Calculated properties

According to r2SCAN, BiMn6O8(PO4) [F-43m] has a largest local moment of 3.64 μB, a saturation magnetic polarisation Js of 1.34 T, a Fermi-level spin polarization magnitude of 100 % and an energy by which FM order is favored over the best competing order of 7 meV per magnetic atom. At the r2SCAN level, BaRuO4 [Cc] shows a volume per atom of 16 Å^3/atom. At the HSE06 level, manganese carbodiimide [Pnma] shows a computed E_gap of 4.0 eV. In experiments on MnCN2 (R-3m), the band gap is 3.4 eV (powder, 295 K, N K-edge X-ray emission and absorption). According to r2SCAN, Lu3Pt5Al6 [Immm] has an E_hull (compound itself excluded from the hull) of 0 meV per atom and an electronic density of states at the Fermi level N(EF) of 0.39 per eV per atom.